Computed values

time-dependent LDA run on LiPS4 in C2/m finished: main peak position of the TDDFT energy-loss function = 18.9 eV
an optimally tuned hybrid (PBE-based, with a spin-orbit correction) run on LaSnSbO6 in R3 finished: calculated difference between the minimum direct gap and the fundamental gap with the optimally tuned hybrid functional = 0.15 eV
r2SCAN, of the electrons alone, at long wavelengths run on LuBO3 in Cmcm finished: refractive index = 1.793, birefringence δ = 0.064
r2SCAN+D3 run on NaNH2 in Pmmn finished: volume = 10 Å³/atom [measured: NaNH2 (Fddd): volume 11.79 Å³/atom (diffraction)]
vdW-DF3-opt2 run on Li4CuH3 in R-3m finished: formation energy per atom = -0.3 eV atom⁻¹
r2SCAN+rVV10 run on ordered PtGa0.5Al1.5 in P-4m2 finished: formation energy per atom = -0.9 eV atom⁻¹
r2SCAN run on Ti3CO in Imm2 finished: volume = 12 Å³/atom
r2SCAN run on Zr3B5C in P-62m finished: formation energy per atom = -0.8 eV atom⁻¹
r2SCAN, of the electrons alone, at long wavelengths run on BaBeGeO4 in Cm finished: refractive index = 1.732, birefringence δ = 0.028
r2SCAN run on ordered Na1.75Li0.25O in R3m finished: volume = 13 Å³/atom
r2SCAN run on CaSnTeO6 in P312 finished: electron effective mass m* = 0.44 m0
PBEsol run on ThBeGe in P63/mmc finished: ρph(300 K) along the most conductive axis = 10.75 micro-ohm cm, ρ_max/ρ_min over crystal directions = 1.34, Ziman resistivity ρe-ph at T = 77 K = 1.54 micro-ohm cm, temperature coefficient of resistivity (TCR) due to electron-phonon scattering at 300 K = 0.39 % per K, Drude transport lifetime τtr at T = 300 K = 44.7 fs, ħω_p (PBEsol) = 3.05 eV
r2SCAN run on CaC in C2/m finished: formation energy per atom = -0.1 eV atom⁻¹
r2SCAN run on MgPdZn2 in Fm-3m finished: formation energy per atom = -0.4 eV atom⁻¹
r2SCAN run on hP16-WB3 in P63/mmc finished: charge-current spin polarization Pj (majority spin positive) = 0.0 %, smallest principal value of the plasma frequency tensor = 2.53 eV, maximum directional plasma frequency ωp,max = 3.50 eV, ρλ product = 41.1 10⁻¹⁶ Ω m², product of bulk resistivity and mean free path along the most favourable axis = 28.2 10⁻¹⁶ Ω m², ρλ figure of merit along the least favorable axis = 53.3 10⁻¹⁶ Ω m²
r2SCAN+rVV10 run on RbAuBr4 in P21/c finished: total magnetic moment per atom = 0.0 μB/atom